Calculated properties

At the rVV10 level, PbSiCSn (space group R3m) (+1.5% shear strain between [1-100] and [0001]) shows a density of states within about 0.2 eV of the Fermi energy of 0.389 states/eV per atom, a mean magnitude of the group velocity on the Fermi surface of 7.644 10⁵ m/s, an energy difference ΔE with respect to the unstrained lattice of -0.012 meV/atom and a shear stress component of -0.019 GPa.
According to PBE+D3(BJ), rhombohedral Mg2PI (space group #160) (remark: without LO-TO splitting) has an ω_max(Γ) of 412 1/cm.
In experiments on unstrained BaZrS3 (Pnma), the band gap is 1.88 eV (powder, diffuse reflectance). According to HSE06@PBE, perovskite BaZrS3 ((010) in-plane biaxial strain of -4.5%) has a calculated lowest direct bandgap of 1.542 eV.
At the SevenNet-0 (machine-learned potential) level, monoclinic In2GaAlS6 (space group #8) (remark: without LO-TO splitting) shows an ω_max(Γ) of 376 1/cm.
At the GGA-PBEsol level, monoclinic CoPtNi2 (space group #12) (remark: doubtful: it includes the strain energy of another functional's geometry) shows a formation enthalpy of 0.00 eV atom⁻¹.
At the PBEsol0 level, hexagonal InAlO3 (space group #194) ([0001] axis strained uniaxially by -1%) shows a calculated band-gap energy of 4.66 eV.
At the GGA-PBE level, rhombohedral LaBiSc2O6 (space group #155) shows a calculated density of 6.579 g/cm³, a mean NN distance of 2.153 Å, a unit cell dimension a of 5.786 Å, a length of lattice vector c of 13.94 Å and an average nearest-neighbor distance at the 6-coordinate Sc site of 2.108 Å.
According to GGA-PBE, rhombohedral K4CrPtF12 (space group #166) ((0001)-plane biaxial strain: +1.5%, cell clamped out of plane) (remark: doubtful) has a density of states within about 0.4 eV of the Fermi energy of 0.218 states/eV per atom and a spin polarisation of the electronic states near the Fermi level of 97.46 %.
Measurements on SnTe (Fm-3m) find a volume of 31.45 Å³/atom (diffraction). According to GGA-PBE, rock-salt SnTe (space group #225) has a volume per atom of 33.2 Å³/atom.
According to PW91, hexagonal TiSiC2 (space group #186) has a calculated lowest direct bandgap of 1.226 eV.
According to PW91, defect chalcopyrite ZnGa2S4 (remark: doubtful: it includes the strain energy of another functional's geometry) has a formation enthalpy of -0.79 eV atom⁻¹.
At the GGA-PBEsol level, a free-standing 2D crystal of HgGeBr5Cl (remark: doubtful) shows an ionization potential (IP) of 6.84 eV.
According to GGA-PBEsol, a free-standing 2D crystal of Mo2SSe3 has a calculated band-gap energy of 1.60 eV.
At the GGA-PBE level, tetragonal LaYAl2O6 (space group #123) shows a unit cell dimension a of 5.325 Å, a length of lattice vector c of 3.756 Å, a calculated density of 5.889 g/cm³ and a mean NN distance of 2.034 Å.
At the GGA-PBEsol level, tetragonal RuCoAl2 (space group #123) (remark: without LO-TO splitting) shows an ω_max(Γ) of 387 1/cm.
According to GGA-PBE, a free-standing 2D crystal of TiSnTe4 has a calculated band-gap energy of 0.00 eV.
Measurements on TaSi2 (P6422) find a C44 of 143.7 GPa (295 K, resonant ultrasound spectroscopy). At the PET-OMat-S (machine-learned potential) level, C40 TaSi2 shows a C44 of 120.5 GPa.
At the mBJ level, LiFeS2O8 (space group C2/m) shows a magnetization M of 0.42 μB per atom.
According to rigid-ion Morse (force field), MgZnO2 (space group P3m1) (-0.75% biaxial strain in the (0001) plane) has a volume per atom of 11.8 Å³/atom.
According to PET-MAD-S 1.6 (machine-learned potential), CsSnI2Br perovskite (space group #123) (+1.5% axial strain along [100] at fixed cross-section) (remark: without LO-TO splitting) has an ω_max(Γ) of 52 1/cm.
As measured, unstrained BaZrO3 (cubic perovskite, Pm-3m) has a = 4.191 Å (298 K, X-ray diffraction). As measured, unstrained BaZrO3 (cubic, Pm-3m) has a density of 6.26 g/cm³ (theoretical density). According to GGA-PBE, cubic BaZrO3 ((111) in-plane biaxial strain of +2%) has a unit cell dimension a of 4.266 Å, a calculated density of 5.920 g/cm³, a mean NN distance of 2.303 Å, a minimum first-shell distance around O of 2.133 Å, a maximum distance from O to its first-shell neighbors of 2.133 Å and a lattice strain perpendicular to the (111) planes of -1.363 %.
According to GGA-PBE, tetragonal In2GaScN4 (space group #82) has a calculated lowest direct bandgap of 1.756 eV.
At the GGA-PBEsol level, tetragonal SrCdF4 (space group #129) shows a ΘD (elastic) of 318.3 K.
According to r²SCAN, trigonal YScGa2O6 (space group #164) ((10-10) in-plane biaxial strain of +3%) has a volume per atom of 12.1 Å³/atom.
Measurements on unstrained MnBr2 (trigonal, P-3m1) find an ordered moment of 5 μB (for Mn, 1.35 K). At the rVV10 level, MnBr2 (space group C2/m) (on the lattice of MnCl2) shows a Voigt–Reuss–Hill shear modulus of 22.05 GPa, a Young's modulus E in the Hill approximation of 59.06 GPa, a largest on-site spin moment of 4.276 Bohr magnetons and a νH of 0.339.
At the AM05 level, rhombohedral Pb7S4Se3 (space group #160) shows a volume per atom of 27.0 Å³/atom.
In the lab, Cd0.5Ca0.5O (alloy, Fm-3m) shows an optical gap of 2.83 eV. At the GGA-PBEsol level, tetragonal CdCaO2 (space group #115) shows a calculated band-gap energy of 1.33 eV.
Experimentally, unstrained TiO2 (anatase, I41/amd) has a smallest direct gap of 3.5 eV. According to GGA-PBEsol, tetragonal TiO2 (space group #137) (cell parameters taken from ZrO2) has a calculated lowest direct bandgap of 2.042 eV.
At the GGA-PBEsol level, tetragonal ZrAgSi2 (space group #129) shows a volume per atom of 16.5 Å³/atom.
At the MEAM (force field) level, orthorhombic MnFeCoNi (space group #25) ((001) in-plane biaxial strain of +0.8%) shows a volume per atom of 11.6 Å³/atom.
According to revPBE, HfTaV4N6 (space group P3m1) (-1.6% biaxial strain in the (10-10) plane) has a density of states within about 0.4 eV of the Fermi energy of 0.662 states/eV per atom.
At the RPBE level, monoclinic SiSn (space group #15) shows a calculated lowest direct bandgap of 0.277 eV.